Computed values

formula; symmetry; system; functional; remark; result; expt.
tetragonal Rb2CrH5; P4/mmm, No. 123; -; r2SCAN; not the ground state; volume 18.1 Å³ per atom; -
hexagonal Zr3Cu2AuAl3; P-62m, No. 189; -; SCAN; -; volume 17.0 Å³ per atom; -
trigonal Mg2In2S2Se3; P-3m1, No. 164; -; rVV10; -; volume 25.2 Å³ per atom; -
TiRu2RhAl2; P4mm; -; PET-OMat-S (machine-learned potential); -; "shear modulus (Hill average) 99.91 GPa; Young's modulus (Hill average) 255.8 GPa; elastic constant C11 334.2 GPa; elastic constant C12 129.1 GPa; elastic constant C13 117.6 GPa; elastic constant C33 349.1 GPa"; -
Hg4SSe2Te; P4/mmm; -; PBEsol; without LO-TO splitting; highest zone-center phonon 215 cm⁻¹; -
orthorhombic Rb2VCl3F; Immm, No. 71; +2.4% strain along [001], no Poisson relaxation; PBE0-1/3; not the ground state; magnetic moment 0.43 μB per atom; -
CoSn2; Fm-3m; -; PET-OMAD-S (machine-learned potential); -; volume 18.9 Å³ per atom; CoSn2 (I4/mcm): volume = 18.42 Å³/atom (diffraction)
orthorhombic Ti2GaP; Cmcm, No. 63; -; r2SCAN; -; lowest optical phonon at the zone centre (negative if imaginary) 84.67 cm⁻¹; -
fluorite-type SrCl2; Fm-3m, No. 225; -; PBEsol; -; "lattice constant a 6.914 Å; density 3.185 g/cm³; mean distance to the nearest neighbour 2.994 Å; shortest distance from Cl to its first shell of neighbours 2.994 Å; longest distance from Cl to its first shell of neighbours 2.994 Å"; a = 6.97 Å (cF12), density = 3.05 g/cm³ (288 to 298 K)
monoclinic HgIn2Se2Te2; C2, No. 5; -; PBEsol; -; volume 31.5 Å³ per atom; -
rhombohedral ordered GaP0.2As0.2Sb0.6; R3m, No. 160; in the In5PAsSb3 lattice; PET-OMat-S (machine-learned potential); -; lowest optical phonon at the zone centre (negative if imaginary) 34.28 cm⁻¹; -
tetragonal RbHS; I4mm, No. 107; -; PBE0; -; volume 29.6 Å³ per atom; -
Ba2AuAs; Fm-3m; -; r2SCAN+D3(BJ); -; volume 31.5 Å³ per atom; -
rhombohedral ordered Mg0.4Zn0.6S0.8Te0.2; R3m, No. 160; -1.5% (0001) biaxial strain; r2SCAN; -; theoretical smallest direct gap 0.626 eV; -
tetragonal MoPt3Al2; P4/mmm, No. 123; -; PBEsol; -; lowest optical phonon at the zone centre (negative if imaginary) 49.49 cm⁻¹; -
hexagonal AgYAl; P63/mmc, No. 194; -; WC; -; density of states within about 0.2 eV of the Fermi level 0.628 states/eV per atom; -
tetragonal TiRhPtIn; I-4m2, No. 119; -; r2SCAN; -; "density 12.06 g/cm³; mean distance to the nearest neighbour 2.782 Å; lattice constant a 4.113 Å; lattice constant c 7.495 Å; mean distance from the Ti site to its 12 nearest neighbours 2.824 Å"; -
Hf2RuTiO8; Cmmm; -; r2SCAN; -; volume 11.5 Å³ per atom; -
tetragonal Ti3ReAu2; P4/mmm, No. 123; -; OFR2; -; volume 16.1 Å³ per atom; -
cubic K2SrOsO6; Fm-3m, No. 225; -; PBEsol; -; "Poisson's ratio (Hill average) 0.322; longitudinal speed of sound in a polycrystal 5.090 km/s; transverse speed of sound in a polycrystal 2.610 km/s; elastic Debye temperature 347.9 K"; -
rhombohedral NaH3N3C3O3Cl; R3m, No. 160; -2.25% (0001) biaxial strain; r2SCAN; -; static dielectric constant 4.0; -
tetragonal Ta2CoRu5; I4/mmm, No. 139; -; r2SCAN; -; formation energy -0.16 eV per atom; -
trigonal Ga4Al2As5Sb; P3m1, No. 156; -; GFN1-xTB (tight binding); -; volume 23.9 Å³ per atom; -
tetragonal ordered AuIn0.5Ga0.5Se2; I-4, No. 82; -; TASK; -; theoretical band gap 0.00 eV; -
cubic ZrAuIn; F-43m, No. 216; -; HSE06; -; theoretical band gap 0.69 eV; -
cubic RbMgCl3; Pm-3m, No. 221; -; r2SCAN+D3(BJ)-ATM; -; static dielectric constant 8.1; -
tetragonal Cd4ZnGa; P4/mmm, No. 123; -; TM; -; formation energy 0.06 eV per atom; -
orthorhombic ordered Ge0.5Si0.5O2; Cmmm, No. 65; +1% (001) biaxial strain; PBEsol; -; volume 8.7 Å³ per atom; -
Sn2ZrSe6; R-3; -3.6% biaxial strain in the (0001) plane; HSE06+D3(BJ); -; volume 23.6 Å³ per atom; -
TaTiMo10; C2/m; -; r2SCAN; -; "density of states within about 0.4 eV of the Fermi level 0.477 states/eV per atom; highest zone-centre vibration of the computed cell 285.1 cm⁻¹; energy of mixing from TiMo5 and TaMo5 in the Cmmm structure -1.710 meV/atom"; -
trigonal ordered Cd0.5Zn0.5S0.25Se0.75; P3m1, No. 156; -; LDA; -; "hole mass (harmonic mean over directions) 0.250 m_e; shear modulus (Hill average) 21.73 GPa; Young's modulus (Hill average) 58.70 GPa; elastic constant C11 93.93 GPa; elastic constant C12 51.43 GPa"; -
NiSe6I2; P-1; -; rVV10; -; bulk modulus 22 GPa; -